r2SCANh predicts that Zn4Hg2Se4TeS in Cm has a calculated bandgap energy of 0.73 eV. HSE03 predicts that CuBS2 in I-42d (+1% biaxial strain in the (110) plane) has a calculated bandgap energy of 2.62 eV. When CuBS2 (I-42d) is measured, the optical gap is 3.61 eV (at an unstated temperature, by diffuse reflectance, on a powder). HSE06+D3(BJ) predicts that MoVS<sub>2</sub>Se<sub>2</sub> in P-6m2 has a calculated bandgap energy of 0.00 eV. HISS predicts that AgZnAsO<sub>4</sub> in I-4 (-0.75% biaxial strain in the (001) plane) has a calculated bandgap energy of 3.68 eV. DFT-HSE06 gives TaW<sub>2</sub>MoAs<sub>4</sub> in Pmm2 (on the lattice of TaW2MoP4) a calculated bandgap energy of 0.00 eV. DFT-r2SCAN predicts that Sr2Ca2IBr7 in Cm has a calculated bandgap energy of 4.72 eV. DFT-HSE06 gives zincblende CdO (at 6 GPa) a calculated bandgap energy of 1.01 eV. Measurements on CdO (Fm-3m) find an optical gap of 2.29 eV (polycrystal, direct, Burstein-shifted, electron concentration 0.9 to 1.6e20 cm-3, photocurrent quantum yield spectra). DD-RSH-CAM gives Sn<sub>2</sub>PtSe<sub>6</sub> in P-31m (+0.75% biaxial strain in the (0001) plane) a calculated bandgap energy of 1.43 eV.